Calculated properties

As measured, GaV4S8 (F-43m) has a band gap of 0.2 eV (single crystal, 300 K, extrapolation of the optical conductivity edge).
Task: estimate the r2SCAN0 result for cubic GaV4S8.
Answer: theoretical bandgap energy 2.37 eV

Task: estimate the r2SCAN0 result for FeTe2O5Br [No. 14].
Answer: theoretical bandgap energy 4.05 eV

Task: estimate the CAM-B3LYP result for Pr2Te4O11 [C2/c] (on the r2SCAN structure) (remark: 4f levels left out).
Answer: theoretical bandgap energy 7.70 eV

In experiments on Ba2BiInSe5 (Cmc21), the optical gap is 1.4 eV (powder, 298 K, diffuse reflectance).
Q: What does evGW0 give for Ba2BiInSe5 [No. 36] (geometry optimized at the r²SCAN+rVV10 level)?
A: The theoretical bandgap energy is 2.17 eV.

Experiment gives Cs2TeBr6 (Fm-3m) an optical gap of 2.2 eV (optical).
Q: What does G0W0 from r2SCAN give for vacancy-ordered double perovskite Cs2TeBr6 [Fm-3m] (on the r2SCAN+rVV10 structure)?
A: The theoretical bandgap energy is 3.44 eV.

Task: estimate the CAM-B3LYP result for La2ZrS5 [No. 62] (structure relaxed at the r²SCAN level).
Answer: theoretical bandgap energy 4.65 eV

Q: What does an optimally tuned hybrid with spin-orbit coupling give for corundum-type Mg4Ta2O9 (structure relaxed at the r²SCAN level)?
A: The theoretical bandgap energy is 7.09 eV.

As measured, CsDyCdSe3 (Cmcm) has a band gap of 2.57 eV (single crystal, (010) face).
Task: estimate the B3LYP result for CsDyCdSe3 [No. 63] (geometry optimized at the r²SCAN+rVV10 level) (remark: 4f levels left out).
Answer: theoretical bandgap energy 3.45 eV

Task: estimate the revPBE+D3 result for Mn4Nb2O9 [No. 165] (remark: D3 may have made this false).
Answer: theoretical bandgap energy 1.56 eV

Task: estimate the evGW0 result for orthorhombic BaBr2 [Pnma] (on the r2SCAN+rVV10 structure).
Answer: theoretical bandgap energy 7.08 eV

When MgO (Fm-3m) is measured, the band gap is 8.0 eV (NaCl type).
Q: What does B3LYP give for magnesium oxide (structure relaxed at the r²SCAN level)?
A: The theoretical bandgap energy is 7.06 eV.

In the lab, Si3N4 (Fd-3m) shows a band gap of 4.8 eV (cubic spinel, powder, soft X-ray absorption and emission spectroscopy).
Q: What does vdW-DF-cx give for gamma-silicon nitride [No. 227]?
A: The theoretical bandgap energy is 3.35 eV.

When In6S7 (P21/m) is measured, the band gap is 0.64 eV (single crystal, electrical conductivity and Hall coefficient against temperature).
Q: What does HSEsol give for hexaindium heptasulfide [No. 11]?
A: The theoretical bandgap energy is 0.67 eV.

Q: What does revPBE+D3 give for erbium aluminum garnet [No. 230] (remark: 4f levels left out)?
A: The theoretical bandgap energy is 4.88 eV.

Task: estimate the r2SCANh result for Mg10Si3O14(OH)4 [No. 34].
Answer: theoretical bandgap energy 7.08 eV

As measured, MgWO4 (P2/c) has a band gap of 4.06 eV (wolframite, direct, optical absorption).
Task: estimate the r2SCAN with spin-orbit coupling result for huanzalaite (magnesium tungstate) (structure relaxed at the r²SCAN level).
Answer: theoretical bandgap energy 3.78 eV

In the lab, InP (F-43m) shows a band gap of 1.34 eV (zincblende, 300 K, direct).
Q: What does HSE06 with spin-orbit coupling give for indium phosphide (geometry optimized at the r²SCAN+rVV10 level)?
A: The theoretical bandgap energy is 1.38 eV.

Experiment gives CuWO4 (P-1) a band gap of 2.3 eV (triclinic, wolframite-related, 300 K, optical absorption).
Task: estimate the TASK result for triclinic CuWO4 [P-1] (on the r2SCAN structure).
Answer: theoretical bandgap energy 1.24 eV

Task: estimate the revPBE+D3 result for ytterbium(II) chloride [No. 61].
Answer: theoretical bandgap energy 1.17 eV

Q: What does HSE06+D3 give for α-tungsten hexachloride?
A: The theoretical bandgap energy is 2.66 eV.

Q: What does HSE06 give for Gd(NO3)(OH)2 [No. 4]?
A: The theoretical bandgap energy is 5.80 eV.

Measurements on Bi2O3 (P21/c) find a band gap of 2.8 eV (α, monoclinic).
Task: estimate the DD-r2SCANH with spin-orbit coupling result for α-bismuth oxide [No. 14] (structure relaxed at the r²SCAN level).
Answer: theoretical bandgap energy 3.52 eV

In the lab, LaPO4 (P21/c) shows a band gap of 8.7 eV.
Task: estimate the G0W0 from r2SCAN result for LaPO4 [P21/c] (on the r2SCAN structure).
Answer: theoretical bandgap energy 9.08 eV

Measurements on Sr2CdGe2OS6 (P-421m) find a band gap of 3.62 eV (tetragonal).
Task: estimate the rev-vdW-DF2 result for Sr2CdGe2OS6 [P-421m].
Answer: theoretical bandgap energy 2.24 eV